DFT results

Calculations on the (110) surface of rock-salt yttrium monoantimonide (film thickness 10.8 Å) with r²SCAN yield a WF of 4.06 eV.
With PBEsol, we obtain for the (001) surface of CrF2 (chromous fluoride) (P21/c, No. 14) (film thickness 7.1 Å) a WF of 4.47 eV.
Calculations on the (110) surface of CsCl-type LiAg (Pm-3m, No. 221) (film thickness 6.7 Å) with PBE yield a WF of 3.62 eV.
Calculations on the (11-20) surface of ZrTiN2 (R-3m) (4.7 Å film) with optB88-vdW yield a WF of 2.92 eV.
With PBEsol, we obtain for the (11-20) surface of CoPdNi (P3m1, No. 156) (film thickness 6.5 Å) a WF of 4.63 eV.
Calculations on the (11-20) surface of FeCoNi (P3m1) (4.9 Å film) with LDA yield a WF of 4.29 eV.
Calculations on the (100) surface of orthorhombic Ag3Sn (film thickness 4.9 Å) with PBE yield a WF of 4.33 eV.
Calculations on a freestanding sheet of 4Hc-tantalum(IV) selenide (P63mc, No. 186) (1 ML) with PBE+D3(BJ) yield a WF of 5.36 eV. Experimentally, TaSe2 (P63/mmc) has a work function of 5.5 eV (film, 4 layers, in-situ ultraviolet photoemission).
With PBEsol, we obtain for the (110) surface of TiRhCoAl (P4mm, No. 99) (film thickness 4.2 Å) a WF of 4.65 eV.
With PBEsol, we obtain for the (101) surface of Ca3Cu2O4Cl2 (I4/mmm, No. 139) (film thickness 3.8 Å) a WF of 5.15 eV.
With PBEsol, we obtain for the (110) surface of CoAg2Cu (P4mm, No. 99) (film thickness 7.7 Å) a WF of 4.49 eV.
Calculations on the (010) surface of TiPdSi2 (Pmn21, No. 31) (film thickness 17.2 Å) with r²SCAN yield a WF of 4.65 eV.
With PBE, we obtain for the (10-10) surface of TiO (P-62m) (15.6 Å film) a WF of 3.69 eV. As measured, TiO (phase not stated) has a work function of 4.7 eV (photoemission spectroscopy).
Calculations on the (11-20) surface of 211 MAX phase Ti2AlC (film thickness 6.1 Å) with r²SCAN yield a WF of 3.32 eV.
Calculations on a freestanding sheet of Ta2SiS2 (R-3m, No. 166) (2-layer) with PBE+D3(BJ) yield a WF of 5.04 eV.
Calculations on the (010) surface of BaSr (Cmmm) (6.7 Å film) with PBE yield a WF of 2.48 eV.